| compound | space group | system | method | remark | result | measured |
|---|---|---|---|---|---|---|
| Heusler FeRu2Si | - | using the Ru2GeSi cell parameters | PBE | doubtful | density of states within about 0.2 eV of the Fermi level 0.638 states/eV per atom | - |
| cubic BiLi3 | - | under uniaxial strain of -0.75% in the [111] direction | r2SCAN | - | hole mass (harmonic mean over directions) 0.209 m_e; energy relative to the unstrained cell 0.289 meV/atom; uniaxial stress, positive in tension -0.672 GPa | - |
| orthorhombic ZnSiN2 | - | under uniaxial strain of +1.5% in the [010] direction | PBE+D3(BJ) | - | mean electron effective mass 0.34 m_e | - |
| Ag2GeO3 | Cmc21 | - | PBEsol | - | density 6.662 g/cm³; mean distance to the nearest neighbour 1.923 Å; lattice constant a 9.658 Å; lattice constant b 6.727 Å; lattice constant c 5.162 Å; mean distance from the Ag site to its 5 nearest neighbours 2.476 Å | - |
| Ga2InSb2As | P3m1 | at p = 6 GPa | HSE06@PBE | - | calculated smallest direct gap 0.907 eV | - |
| HfSi4C5 | I-4 | - | SevenNet-l3i5 (machine-learned potential) | - | elastic constant C44 124.0 GPa; Poisson's ratio (Hill average) 0.295; longitudinal speed of sound in a polycrystal 7.788 km/s; transverse speed of sound in a polycrystal 4.200 km/s; elastic Debye temperature 622.3 K | - |
| TiAl3-type Ga3Ta | - | - | PBEsol | - | volume 15.5 Å³/atom | volume 16.05 Å³/atom (diffraction) |
| PbInLi2 | Fm-3m | - | r2SCAN | - | volume 20.5 Å³/atom | - |